First-principles data

orthorhombic K3BP2 (space group Immm, No. 71) / DFT-HSE06 / calculated bandgap 2.3 eV
SnSbTe2 (space group R-3m) / DFT-r2SCAN / net magnetization 0.0 μ_B/atom
tetragonal Pb2GaZnBa (space group I4mm, No. 107) / DFT-r2SCAN / cell volume per atom 28 A^3/atom
cubic CoTcSc2 (space group Fm-3m, No. 225) / DFT-r2SCAN / formation energy per atom -0.1 eV/atom
monoclinic Ti3Ba4Si3O16 (space group Cm, No. 8) / DFT-r2SCAN / mass per unit volume 4.36 g/cm3 / formation energy with respect to competing phases 24 meV per atom / E_coh 6.43 eV/atom
monoclinic Cu2Ca3NaO6 (space group Cm, No. 8), wavelength: 800, thickness: 10 / DFT-PBEsol / smallest eigenvalue of the plasma frequency tensor 0.18 eV / energy width ΔE of the transparent range above the lowest plasmon resonance 0.00 eV / optical reflectance for 800 nm light 35 % / −Re(ε)/Im(ε) at a wavelength of 800 nm 0.00 / lightness index L* 53 / CIELAB a* 3
orthorhombic ZnCsAs (space group Cmcm, No. 63) / r2SCAN+rVV10 / formation energy per atom -0.4 eV/atom
tetragonal Ga2YbCa2H2 (space group I4/mmm, No. 139) / DFT-PBE / cell volume per atom 20 A^3/atom
rhombohedral Cd3MgBa2 (space group R-3m, No. 166) / phonons alone in PBEsol, at 300 K / electron mean free path λ (300 K) 2.0 nm
AcOCl (space group P4/nmm) / DFT-PBEsol / net magnetization 0.0 μ_B/atom
orthorhombic SnLiAsTe (space group Pca21, No. 29), start: r²SCAN / GW (G0W0@r2SCAN) / calculated bandgap 1.8 eV
tetragonal SnCd2Cs2Sb (space group P4mm, No. 99) / DFT-r2SCAN / electrical resistivity of a square nanowire 8 nm wide at room temperature (r2SCAN) 49.2 μΩ cm
orthorhombic AlKF4 (space group Cmcm, No. 63) / DFT-r2SCAN / mass per unit volume 2.88 g/cm3 / formation energy with respect to competing phases -9 meV per atom / E_coh 4.98 eV/atom
tetragonal ReRbO4 (space group I41/a, No. 88) / DFT-r2SCAN / electronic dielectric constant 2.57 / lowest zone-center optical phonon frequency 45 cm^-1
tetragonal MoLi2O4 (space group I-4, No. 82) / DFT-HSE06 / calculated direct gap E_g^dir 5.88 eV
cubic Zr2CuTe4 (space group Fd-3m, No. 227) / DFT-r2SCAN / calculated bandgap 0.0 eV
tetragonal CrPb2S2Br2 (space group I4/mmm, No. 139) / r2SCAN+rVV10 / net magnetization 0.0 μ_B/atom
tetragonal Tl2Sb (space group I4/mcm, No. 140) / DFT-r2SCAN / cell volume per atom 32 A^3/atom
trigonal ZnMgGeTe3 (space group P3m1, No. 156) / r2SCAN+rVV10 / cell volume per atom 30 A^3/atom
GaSe (space group P-6m2) / r2SCAN+rVV10 / electron effective mass m* 0.27 m_0 [experimental value: GaSe (phase not stated): electron mass = 1.6 m_e (along c, indirect-gap conduction band minimum)]
TiBeSi (space group P63/mmc) / anisotropic Eliashberg theory in PBEsol / anisotropic Eliashberg T_c 0.0 K
orthorhombic AuLi3O2 (space group Fmmm, No. 69) / DFT-r2SCAN / ⁷Li NQR frequency 0.309 MHz / ⁷Li QCC 0.613 MHz
cubic In2CdS4 / r2SCAN+rVV10 / cell volume per atom 23 A^3/atom [experimental value: volume = 22.48 Å³/atom (diffraction)]
rhombohedral SnLaSbO6 (space group R3, No. 146) / an optimally tuned hybrid (PBE-based) / tuned short-range Hartree–Fock exchange fraction 26.1 % / spread Ω of the Wannier function used in the optimal tuning 0.96 Å²